Simulation summary

Within r2SCAN meta-GGA, tetragonal In2TiMoO6 (space group P4/mmm) (remark: doubtful) is found to have an electronic density of states near the Fermi level (within about 0.2 eV) of 0.478 states/eV per atom.

Within DFT (PBE), Ru3Pt (space group Imm2) is found to have an electronic density of states near the Fermi level (within about 0.2 eV) of 1.051 states/eV per atom and a mean Fermi velocity ⟨v_F⟩ of 4.003 10⁵ m/s.

When unstrained Er (phase not stated) is measured, the ordered moment is 9 μB (for Er, 4.2 K, neutron diffraction). Within r2SCAN+D4, fcc erbium (-1.6% [001] uniaxial strain) is found to have an electronic density of states near the Fermi level (within about 0.2 eV) of 4.952 states/eV per atom, an electron spin polarization in an energy window around E_F of -71.30 % and a largest single-site spin moment (m_max) of 2.678 Bohr magnetons.

Within DFT (PBE), orthorhombic Ag2CuSn (space group Pmm2) is found to have an electronic density of states near the Fermi level (within about 0.2 eV) of 0.271 states/eV per atom.

Within DFT-LDA, trigonal Al2NP (space group P-3m1) is found to have an electronic density of states near the Fermi level (within about 0.2 eV) of 0.282 states/eV per atom and a mean Fermi velocity ⟨v_F⟩ of 10.37 10⁵ m/s.

Within DFT (PBE), rhombohedral Li2TaNbS6 (space group R-3) (-1.5% [0001] uniaxial strain) is found to have an electronic density of states near the Fermi level (within about 0.2 eV) of 0.052 states/eV per atom.

orthorhombic TaNbSiGe (space group Pmm2) (external pressure of 1.5 GPa) was studied in DFT (PBE), where its electronic density of states near the Fermi level (within about 0.2 eV) equals 0.369 states/eV per atom.

Within DFT-LDA, tetragonal Ti2HgC2 (space group P4mm) (+1.5% [110] uniaxial strain) is found to have an electronic density of states near the Fermi level (within about 0.2 eV) of 0.317 states/eV per atom.

Within DFT (PBEsol), hexagonal CuSn (space group P6/mmm) (under biaxial strain of +2.4% in the (0001) plane) is found to have an electronic density of states near the Fermi level (within about 0.2 eV) of 0.388 states/eV per atom, an energy relative to the unstrained structure of 5.143 meV/atom and an average in-plane normal stress (+ tensile, − compressive) of 1.671 GPa.

Within SCAN, orthorhombic VNbTa2Si2 (space group Amm2) (external pressure of 6 GPa) is found to have an electronic density of states near the Fermi level (within about 0.2 eV) of 0.491 states/eV per atom.

IrNiCu4Ga4 (space group P4mm) was studied in DFT (PBEsol), where its electronic density of states near the Fermi level (within about 0.2 eV) equals 0.425 states/eV per atom.

Within DFT (PBE), cubic Tl2WCl6 (space group Fm-3m) is found to have an electronic density of states near the Fermi level (within about 0.2 eV) of 1.213 states/eV per atom, an isotropic shear modulus μ (Hill approximation) of 5.18 GPa, a VRH Young's modulus of 13.73 GPa, a c11 of 17.97 GPa, a c12 of 10.76 GPa and a c44 of 6.60 GPa.

monoclinic PtNi3Ge4 (space group Pm) (under biaxial strain of -1% in the (100) plane) was studied in DFT (PBEsol), where its electronic density of states near the Fermi level (within about 0.2 eV) equals 0.342 states/eV per atom.

Within DFT (PBE), monoclinic Ta2TiVC4 (space group C2/m) ([010] axis strained by +2%, remaining dimensions unchanged) is found to have an electronic density of states near the Fermi level (within about 0.2 eV) of 0.418 states/eV per atom.

Within DFT (PBEsol), orthorhombic TiTaGe2 (space group Pmm2) (under biaxial strain of +2% in the (100) plane) is found to have an electronic density of states near the Fermi level (within about 0.2 eV) of 0.450 states/eV per atom, a mean Fermi velocity ⟨v_F⟩ of 5.726 10⁵ m/s and an average in-plane normal stress (+ tensile, − compressive) of 5.210 GPa.

B2 VRu (space group Pm-3m) (-1% biaxial strain in the (001) plane) was studied in r2SCAN meta-GGA, where its electronic density of states near the Fermi level (within about 0.2 eV) equals 1.506 states/eV per atom, its mean Fermi velocity ⟨v_F⟩ equals 3.180 10⁵ m/s, its energy relative to the unstrained structure equals 2.643 meV/atom and its average in-plane normal stress (+ tensile, − compressive) equals -3.168 GPa.

tetragonal Si5C4Ge (space group I-4m2) was studied in SCAN, where its electronic density of states near the Fermi level (within about 0.2 eV) equals 0.142 states/eV per atom.

Within DFT (PBEsol), tetragonal Zn4ZrP2As2 (space group P4/mmm) is found to have an electronic density of states near the Fermi level (within about 0.2 eV) of 0.181 states/eV per atom.

Within r2SCAN meta-GGA, SnGePb6 (space group Amm2) (remark: doubtful) is found to have an electronic density of states near the Fermi level (within about 0.2 eV) of 0.438 states/eV per atom.

Experimentally, RuAl (Pm-3m) has a shear modulus of 106 GPa (polycrystal, experimental column of Table 8) and a Young's modulus of 267 GPa (B2). Within DFT (PBEsol), B2 ruthenium aluminide is found to have an electronic density of states near the Fermi level (within about 0.2 eV) of 0.786 states/eV per atom, a mean Fermi velocity ⟨v_F⟩ of 5.620 10⁵ m/s, an isotropic shear modulus μ (Hill approximation) of 113.3 GPa, a VRH Young's modulus of 290.0 GPa, a c11 of 333.7 GPa and a c12 of 161.3 GPa.

Within DFT (PBE), ZrMoN2 (space group Pmm2) is found to have an electronic density of states near the Fermi level (within about 0.2 eV) of 0.110 states/eV per atom.

trigonal CuGeSb2S5 (space group P3m1) was studied in rev-vdW-DF2, where its electronic density of states near the Fermi level (within about 0.2 eV) equals 0.467 states/eV per atom.

Sr2MoNbO6 (space group P4/mmm) (on the lattice of Sr2MoVO6) was studied in DFT (PBE), where its electronic density of states near the Fermi level (within about 0.2 eV) equals 0.206 states/eV per atom.

rock-salt ZnTe (space group Fm-3m) was studied in r2SCAN meta-GGA, where its electronic density of states near the Fermi level (within about 0.2 eV) equals 0.432 states/eV per atom and its mean Fermi velocity ⟨v_F⟩ equals 6.200 10⁵ m/s.